formula	space group	case	method	remark	result	expt.
marcasite-type RuAs2	Pnnm	-1.5% uniaxial strain along [010]	PBEsol	without LO-TO splitting	maximum zone-center phonon frequency (no LO-TO splitting) 313 cm⁻¹	-
CoPdNi	P3m1	-	EAM (force field)	-	atomic volume 12.6 Å³ per atom	-
rhombohedral Bi$_2$ScFeO$_6$	R3, no. 146	-	PBEsol	doubtful	theoretical electronic band gap 0.83 eV	-
monoclinic Ba$_3$V$_2$Si$_4$O$_{14}$	C2, no. 5	-	PBE+U	-	max. atomic spin moment m$_s$ 2.000 μB	-
rhombohedral NiSnO$_3$	R$\bar{3}$, no. 148	-	r²SCAN0	-	theoretical smallest valence-to-conduction band gap at the same k-point 4.691 eV; max. atomic spin moment m$_s$ 1.780 μB	-
Ta2N2PF	Pc	-	PBE+D3(BJ)	-	atomic volume 13.4 Å³ per atom	-
In3AlSb4	R3m	-	PBE	-	crystal density 5.130 g/cc; mean NN distance 2.798 Å; a-axis lattice constant 4.615 Å; cell parameter along the c axis 45.19 Å; d$_{avg}$ (Sb site to first-shell neighbours) 2.822 Å	-
trigonal TaMoS$_4$	P$\bar{3}$m1, no. 164	ε$_{biax}$ = -0.8% in the (10$\bar{1}$0) plane	PBE+D3(BJ)	-	strain energy per atom 1.184 meV/atom; average in-plane normal stress (+ tensile, − compressive) -1.142 GPa	-
InGa5P3As3	P3m1	-	WC	-	average electron effective mass 0.03 mₑ	-
rhombohedral In$_2$Ga$_2$N$_3$F$_3$	R3, no. 146	-	LDA	-	atomic volume 13.1 Å³ per atom	-
monoclinic ordered Sn$_{0.125}$Si$_{0.875}$C	Pm, no. 6	shear strain of +4.5% between the [010] and [100] directions	PBEsol	-	mean NN distance 1.889 Å; shortest Si–neighbor distance in the first coordination shell 1.822 Å; maximum first-shell Si–neighbour separation r$_{max}$ 1.964 Å	-
B2 CsI	-	3 GPa	GW (G0W0 from LDA)	-	theoretical electronic band gap 5.76 eV	CsI (Pm-3m) at ambient pressure: band gap = 6.14 eV (9 K, three-photon spectroscopy)
Ga7AlSb8	P3m1	-	PET-OMAD-S (machine-learned potential)	without LO-TO splitting	maximum zone-center phonon frequency (no LO-TO splitting) 314 cm⁻¹	-
monoclinic SeSi$_3$O$_8$	C2, no. 5	-	HSE06@PBE	-	theoretical smallest valence-to-conduction band gap at the same k-point 5.521 eV	-
orthorhombic Mg$_6$SeTe$_5$	Cmmm, no. 65	+2.4% biaxial strain in (001), no Poisson relaxation	r2SCAN	-	mean NN distance 2.882 Å; shortest Te–neighbor distance in the first coordination shell 2.937 Å; maximum first-shell Te–neighbour separation r$_{max}$ 3.340 Å	-
Pd5NiGe3	Amm2	-2.4% biaxial strain in the (001) plane, other dimensions held	TPSS	-	near-Fermi-level density of states (DOS, window half-width ≈ 0.2 eV) 0.224 states/eV per atom; strain energy per atom 21.15 meV/atom; average in-plane normal stress (+ tensile, − compressive) -10.38 GPa	-
monoclinic TiVO$_4$	P2$_1$/c, no. 14	under uniaxial strain of -1.6% in the [100] direction	LDA	-	near-Fermi-level density of states (DOS, window half-width ≈ 0.4 eV) 0.443 states/eV per atom; DOS spin polarization near E$_F$ 77.35 %; max. atomic spin moment m$_s$ 0.876 μB	-
trigonal SrZn$_2$P$_2$	P$\bar{3}$m1, no. 164	shear strain of +4.5% between the [11$\bar{2}$0] and [0001] directions	r2SCAN	-	strain energy per atom 5.102 meV/atom; shearing stress (τ) 1.785 GPa	-
monoclinic In$_2$Ge$_2$O$_7$	-	under uniaxial strain of +1% in the [001] direction, other dimensions fixed	PBEsol	-	mean NN distance 1.827 Å; shortest In–neighbor distance in the first coordination shell 2.129 Å; maximum first-shell In–neighbour separation r$_{max}$ 2.221 Å	-
monoclinic Sn$_5$Si$_7$	Cm, no. 8	ε$_{biax}$ = +1% in the (001) plane	GFN1-xTB (tight binding)	-	atomic volume 26.1 Å³ per atom	-
tetragonal Tm$_2$Ni$_7$AlAs$_3$	I$\bar{4}$m2, no. 119	-	PBE	-	E$_f$ -0.66 eV atom⁻¹	-
tetragonal Nb$_2$Cr$_2$CN	P4mm, no. 99	under uniaxial strain of +1.5% in the [100] direction	PBE	-	atomic volume 11.5 Å³ per atom	-
cubic YB$_6$	Pm$\bar{3}$m, no. 221	-	MS2	-	near-Fermi-level density of states (DOS, window half-width ≈ 0.2 eV) 0.118 states/eV per atom	-
InGa2AlO6	R3	+1.5% uniaxial strain along [1-100]	PBEsol	-	strain energy per atom 1.713 meV/atom; uniaxial stress (+ tensile, − compressive) 3.747 GPa	-
In2TeSe	R3m	-	PBE+D3(BJ)	-	atomic volume 32.3 Å³ per atom	-
tetragonal HfGeO$_4$	P$\bar{4}$m2, no. 115	-	MS2	doubtful	hole effective mass (harmonic mean over directions) 1.505 mₑ	-
Ba2Mn2Sb3Bi	I4mm	-1.5% biaxial strain in the (001) plane	PBE	-	max. atomic spin moment m$_s$ 3.787 μB; strain energy per atom 3.415 meV/atom; average in-plane normal stress (+ tensile, − compressive) -1.168 GPa	-
orthorhombic Fe$_2$CoNiB$_2$	Fmm2, no. 42	ε$_{biax}$ = +2.25% in the (001) plane	LDA	-	maximum first-shell Fe–neighbour separation r$_{max}$ 2.673 Å; strain perpendicular to the (001) plane -1.950 %	-
tetragonal IrCo$_2$Ni	P4/mmm, no. 123	12 GPa	PBEsol	-	near-Fermi-level density of states (DOS, window half-width ≈ 0.2 eV) 1.448 states/eV per atom; Fermi-surface average of v$_F$ 2.687 10⁵ m/s; DOS spin polarization near E$_F$ -33.36 %; max. atomic spin moment m$_s$ 1.536 μB	-
SiGe3	P3m1	+1.5% biaxial strain in the (0001) plane	GFN1-xTB (tight binding)	-	strain energy per atom 4.899 meV/atom; average in-plane normal stress (+ tensile, − compressive) 2.154 GPa	-
L10 AuCu	-	-	PBE	-	a-axis lattice constant 2.876 Å; cell parameter along the c axis 3.628 Å; crystal density 14.42 g/cc; mean NN distance 2.725 Å; shortest Au–neighbor distance in the first coordination shell 2.725 Å; maximum first-shell Au–neighbour separation r$_{max}$ 2.876 Å	a = 2.8, c = 3.67 Å (X-ray diffraction); AuCu (tetra-auricupride, P4/mmm): density = 15.03 g/cm³
trigonal InGaAsSb	P3m1, no. 156	shear strain of +4.5% between the [0001] and [1$\bar{1}$00] directions	CHGNet 0.3.0 (machine-learned potential)	-	strain energy per atom 0.231 meV/atom; shearing stress (τ) 0.080 GPa	-